Calculated properties

* Al₂O₃ (space group Pna2₁): r²SCAN average volume per atom 9.0 Å³ per atom; vs experiment: volume 8.97 Å³/atom (diffraction)
* Cu2MnHfS4 (space group I-42m), -1% biaxial strain in the (010) plane: r²SCAN+rVV10 electron effective mass 0.95 mₑ
* corundum-type Ga₂O₃, +4.5% shear deformation between [112̄0] and [11̄00]: r²SCAN median optical transition energy 10.63 eV, total energy per atom referenced to zero strain 6.866 meV/atom, shearing stress (τ) 5.097 GPa
* C3H9ISn (space group P21/m), at 4.5 GPa: rVV10 (remark: doubtful: the cells may differ in a second way, such as a distortion that only some of them made, so their differences needn't come from the stated change) wavenumber of the lowest-lying optical phonon at the Brillouin zone centre (negative if imaginary) -153.1 cm^-1
* Cu₃Se₂ (space group R32), P = 12 GPa: OFR2 average DOS within approximately ±0.2 eV of the Fermi level 0.793 states/eV per atom
* SnBi2ZrO6 (space group R3): r²SCAN harmonic average of the effective mass of holes over crystal directions 0.783 mₑ
* B2AsSb (space group R3m): PET-MAD-S 1.6 (machine-learned potential) shear modulus (VRH average) 96.16 GPa, Hill-averaged Young's modulus 226.7 GPa, elastic stiffness coefficient c11 252.7 GPa, elastic stiffness coefficient c12 56.85 GPa, elastic stiffness coefficient c13 38.43 GPa, elastic stiffness coefficient c33 285.7 GPa
* Co₂O₃ (space group Ia3̄): SevenNet-0 (machine-learned potential) shear modulus (VRH average) 22.64 GPa, Hill-averaged Young's modulus 60.10 GPa, elastic stiffness coefficient c11 129.7 GPa, elastic stiffness coefficient c12 22.07 GPa, elastic stiffness coefficient c44 11.54 GPa, isotropic Poisson ratio (VRH) 0.327
* In2S3 (space group R-3c), -0.75% uniaxial strain along [0001]: HSE average volume per atom 22.0 Å³ per atom; vs experiment: unstrained In2S3 (R-3c): volume 21.83 Å³/atom (diffraction)
* MgLa₂FeO₆ (space group C2/m), P = 4 GPa: MS-B86bl maximum atom-resolved spin moment 1.723 μB
* BaTaIrO₆ (space group P312): SCAN+rVV10 maximum atom-resolved spin moment 1.193 μB
* Ba3Sr3Ir3Al2Ga (space group Cm), -1.6% uniaxial strain along [010]: r²SCAN average volume per atom 34.9 Å³ per atom
* VS₂ (space group R3m): r²SCAN+D3(BJ) calculated band gap 0.00 eV
* Mn₂Rh₃Ge (space group P3̄m1), P = 9 GPa: PBEsol+DMFT largest screened d-shell local moment in the paramagnetic phase 3.819 μB, largest unscreened (instantaneous) d-shell local moment 3.938 μB
* InSeCl (space group Pmmn): RPA@r²SCAN ΔHf -0.91 eV/atom
* AlB2N2Sb (space group P3m1): r²SCAN mass density 4.813 g cm⁻³, average nearest-neighbour interatomic distance 1.810 Å, unit-cell edge length a 3.163 Å, unit-cell edge length c 7.901 Å, average distance from the Sb site to its 4 nearest neighbors 2.195 Å